First-principles data

Crystal & System & Method & Remark & top zone-centre optical mode [1/cm] & measured \\
\hline
tetragonal perovskite barium titanate & at a pressure of 8 GPa & PET-OMAD-S (machine-learned potential) & without LO-TO splitting & 490 & BaTiO3 (P4mm) at ambient pressure: highest zone-centre phonon 515 cm⁻¹ (single crystal, Raman) \\